With r2SCAN+rVV10, we obtain for IrPdAs4 in P21/c a volume of 17.8 Å³/atom.
With r2SCAN, we obtain for orthorhombic NdCoO3 a volume of 10.8 Å³/atom. Experiment gives NdCoO3 (Pm-3m) a volume of 10.72 Å³/atom (diffraction).
With r2SCAN, we obtain for NaSc4As2Te3 in P6_3/mmc, no. 194 a volume of 24.5 Å³/atom.
Calculations on Ta2NiOs2Rh in Pmma, no. 51 with PBEsol yield a volume of 14.4 Å³/atom.
Calculations on Ag2In2SiS6 in Cc with r2SCAN+rVV10 yield a volume of 22.6 Å³/atom.
With r2SCAN, we obtain for MnCr2O6 in P42/mnm a volume of 9.3 Å³/atom.
Calculations on Sc4TiTaC5 in Cm, no. 8 with r2SCAN yield a volume of 13.2 Å³/atom.
With r2SCAN, we obtain for La13Nd6O28 in P-3m1, no. 164 a volume of 16.2 Å³/atom.
Calculations on Ba2La2Si2O9 in P2_1/c, no. 14 with r2SCAN yield a volume of 16.5 Å³/atom.
Calculations on TaCoNi2 in Cmcm, no. 63 with r2SCAN yield a volume of 11.9 Å³/atom.
With r2SCAN, we obtain for ordered Ge0.75Si0.25 in P3m1, no. 156 a volume of 22.0 Å³/atom.
Calculations on Au2In2Sn in P6_3/mmc, no. 194 with r2SCAN yield a volume of 23.4 Å³/atom.
Calculations on V3MoC3 in I-43m, no. 217 with r2SCAN yield a volume of 10.2 Å³/atom.
Calculations on Mn2Co3As in P63/mmc with r2SCAN yield a volume of 12.9 Å³/atom.
Calculations on GdAg7Mn7InF48 in P1, no. 1 with r2SCAN+U yield a volume of 13.1 Å³/atom.
Calculations on TaReIr2 in Pmm2, no. 25 with r2SCAN yield a volume of 15.0 Å³/atom.
With r2SCAN+U, we obtain for scheelite-type YVO4 a volume of 11.8 Å³/atom. Measurements on YVO4 (I41/amd) find a volume of 13.28 Å³/atom (diffraction).
Calculations on RbSr5Cr8P8 in Amm2, no. 38 with r2SCAN+rVV10 yield a volume of 22.3 Å³/atom.
Calculations on Ba3Au3C16 in Pmm2, no. 25 with r2SCAN+rVV10 yield a volume of 14.6 Å³/atom.
With r2SCAN, we obtain for HfTiCN in P4/nmm, no. 129 a volume of 11.1 Å³/atom.
With PBEsol, we obtain for Al4Mo5ReN12 in Amm2 a volume of 9.6 Å³/atom.
With r2SCAN, we obtain for NiCuSb2 in Pnnm a volume of 18.2 Å³/atom. Experiment gives NiCuSb2 (P-3m1) a volume of 18.26 Å³/atom (diffraction).
Calculations on Zr3C2Cl2 in R-3m, no. 166 with r2SCAN yield a volume of 17.3 Å³/atom.
With r2SCAN, we obtain for CrRe3N2 in Amm2 a volume of 11.4 Å³/atom.